PBEsol run on TiHfO4 (space group Cmmm), -0.8% biaxial strain in the (001) plane finished: electron effective mass = 0.98 m_e
PBE+D3(BJ) run on AlAsBrCu (space group R3m, no. 160) finished: volume = 20.8 Å³/atom
GW (G0W0@PBE) run on BaSrTi2O6 (space group P4/mmm), +1.5% biaxial strain in the (001) plane finished: calculated smallest direct gap = 3.318 eV [experiment: BaSrTi2O6 (alloy, Pm-3m): smallest direct gap = 3.96 eV (film, optical transmittance)]
r2SCAN run on Cu (space group Fm-3m) finished: bulk modulus = 163 GPa [experiment: bulk modulus = 137 GPa (fcc)]
BLYP run on TiSiO₄ (titanium orthosilicate) (space group Cmmm, no. 65) finished: lowest optical phonon at the zone centre (negative if imaginary) = 56.78 cm⁻¹
PBE run on copper cobalt aluminum oxide CuCo₂AlO₄ (space group C2/m, no. 12) finished: calculated band gap = 0.00 eV
PBE run on neodymium copper iron phosphide Nd₂Cu₉Fe₃P₇ (space group P-6, no. 174) finished: formation energy = -0.37 eV/atom
LDA run on magnesium zinc oxide MgZnO₂ (space group R3m, no. 160) finished: volume = 11.5 Å³/atom
HSE06 run on CdCu3SnSiO8 (space group R3m), -2% biaxial strain in the (0001) plane finished: largest spin moment on one atom = 0.748 μB
PBE+D2 run on Co-Ni-Cu compound CoNi₂Cu (space group R3m, no. 160) finished: calculated band gap = 0.00 eV
PET-OMat-S (machine-learned potential) run on Ge₅Si₆Sn (space group P3m1, no. 156), -2% uniaxial strain along [0001] finished: energy relative to the unstrained cell = 3.934 meV/atom, uniaxial stress, positive in tension = -2.721 GPa
PBE run on SiO₂ (silica) (space group Fd-3m, no. 227) finished: volume = 17.3 Å³/atom [experiment: volume = 15.04 Å³/atom (diffraction)]